DFT results

When InNi₃Mg₂ (No. 166) is calculated with r2SCAN, the length of lattice vector a is 5.046 Å, the cell parameter along the c axis is 12.27 Å, the volumetric mass density is 6.252 g/cm³ and the nearest-neighbor distance averaged over all atoms is 2.635 Å.

When ordered Mg₀.₂Hg₀.₈Se (No. 82) is calculated with MACE-MPA-0 (machine-learned potential), the C44 is 20.90 GPa, the Poisson's ratio (Voigt–Reuss–Hill average) is 0.345, the polycrystalline longitudinal elastic wave velocity vl is 2.914 km/s, the polycrystalline shear wave velocity is 1.416 km/s and the Debye characteristic temperature from elastic data is 152.0 K.

When Zn₆Se₂TeS₃ (No. 1) is calculated with PBEsol, the lowest ω_opt(Γ) (< 0 if imaginary) is 56.67 cm^-1, the mean electronic dielectric constant ε∞ is 7.107 and the zero-frequency electronic refractive index (directional average) is 2.666.

We ran r2SCAN on Cu2ZnSnSe3S (Cm) and found that its average volume per atom is 22.2 Å3/atom.

We ran r2SCAN on Cr₂Ta (No. 227) (+2.25% equibiaxial strain in (111), other strain components zero) and found that its lowest ω_opt(Γ) (< 0 if imaginary) is 140.9 cm^-1.

When Sc2NbGaC (P4/mmm) is calculated with WC, the formation energy is -0.57 eV/atom.

When ordered CdBr₀.₇₅Cl₁.₂₅ (No. 6) is calculated with r2SCAN+D3(BJ), the average volume per atom is 26.5 Å3/atom.

We ran r2SCAN on monoclinic HfO₂ and found that its lowest ω_opt(Γ) (< 0 if imaginary) is 116.1 cm^-1, its average lattice thermal conductivity at 300 K is 12.71 W m⁻¹ K⁻¹ and its lattice thermal conductivity (κxx + κyy + κzz)/3 at 300 K with one isotope per element is 12.76 W m⁻¹ K⁻¹. In experiments on HfO2 (P21/c), the thermal conductivity is 1.14 W/(m K) (monoclinic).

When C54-TiSi₂ (under biaxial strain of +2% in the (010) plane) is calculated with HSE06, the computed band gap Eg is 0.00 eV. Experimentally, unstrained TiSi2 (Fddd) has a band gap of 0 eV (a metal, no gap).

We ran SevenNet-l3i5 (machine-learned potential) on CuAuSr₂ (No. 225) and found that its polycrystalline longitudinal elastic wave velocity vl is 2.753 km/s, its polycrystalline shear wave velocity is 1.404 km/s and its Debye characteristic temperature from elastic data is 153.9 K.

When Pt₉NiMn₂ (No. 164) (+2.4% equibiaxial strain in (0001), other strain components zero) is calculated with WC, the total magnetic moment per atom is 0.80 Bohr magnetons per atom.

When PtNiSc₂Sb₂ (No. 115) is calculated with HSE06, the computed band gap Eg is 0.18 eV.